Simulation summary

α-Zn3P2 [P42/nmc] | PBE0@PBE | calculated E_g^dir: 1.683 eV [measured: band gap = 1.5 eV (tetragonal, direct)]
open-framework silicon (Si24) [#63] | PBE | polycrystalline P-wave velocity: 8.148 km s⁻¹ | aggregate shear-wave velocity V_S: 4.729 km s⁻¹ | Debye temperature from elastic constants: 556.9 K [measured: Si (Fd-3m): longitudinal speed of sound = 8.43 km/s; Si (diamond, Fd-3m): transverse speed of sound = 5845 m/s (298 K); Si (phase not stated): Debye temperature = 645 K (listed as high-temperature value)]
La3ScO6 [P3m1] | SevenNet-l3i5 (machine-learned potential) | cell volume per atom: 15.4 A^3/atom
cubic potassium niobate (KNbO3) [#221], ε = +2.4% along [111], all other strain components zero | PET-MAD-S 1.6 (machine-learned potential) | energy relative to the unstrained structure: 6.142 meV/atom | uniaxial tensile stress (negative in compression): 6.356 GPa
rhombohedral ZnGaPS [#160], -1.5% biaxial strain in (0001), no Poisson relaxation | PBEsol | energy relative to the unstrained structure: 6.150 meV/atom | average in-plane stress (tensile positive): -3.216 GPa
B2 RuGa | PET-OMAD-S (machine-learned potential) | B_0: 206 GPa
CoZr3Ni2Si3 [P3m1], -3% biaxial strain in the (0001) plane | PBE | cell parameter a: 3.845 angstrom | c-axis length: 11.57 angstrom | density ρ: 5.991 g/cm3 | average nearest-neighbor distance: 2.434 angstrom | min. Si–1NN distance: 2.349 angstrom | relative change in the (0001) interplanar spacing: 4.191 %
SnZnO2 [P4mm] | revPBE+D3(BJ) | calculated E_g^dir: 1.895 eV
PdPtSe2 [R3m], on the lattice of PdPtTe2 | rev-vdW-DF2 | average nearest-neighbor distance: 2.536 angstrom | mean Se-site bond distance (CN = 3): 2.536 angstrom
orthorhombic SnSiO4 [#65], (001) biaxial strain, ε = -3% | r2SCAN (remark: without LO-TO splitting) | highest phonon wavenumber at q = 0 (without LO–TO splitting): 923 cm⁻¹
Ba2TiRuO6 [P4/mmm] | PBEsol (remark: doubtful) | net magnetic moment μ: 0.06 μB per atom
trigonal Zn2STe [#156], (11-20) biaxial strain, ε = -2.25% | Stillinger-Weber (force field) | energy relative to the unstrained structure: 11.34 meV/atom | average in-plane stress (tensile positive): -3.344 GPa
trigonal Cd2Zn6S7Se [#156] | PBEsol | cell parameter a: 3.876 angstrom | c-axis length: 25.62 angstrom | density ρ: 4.585 g/cm3 | average nearest-neighbor distance: 2.351 angstrom | min. S–1NN distance: 2.306 angstrom | maximum first-shell bond length around sulfur: 2.491 angstrom
Sn2Ge2SeTe3, sheet, +0.8% biaxial strain in its plane | rev-vdW-DF2 | electron effective mass: 0.35 m_e
cubic Ge4Se3S [#221] | rSCAN | calculated electronic band gap: 0.00 eV [measured: GeS0.25Se0.75 (alloy, Pnma): band gap = 1.27 eV (nanostructure, diffuse reflectance)]
orthorhombic Cd2HfO4 [#55] | SevenNet-l3i5 (machine-learned potential) | softest optical mode frequency at q = 0 (negative if unstable): 55.68 cm⁻¹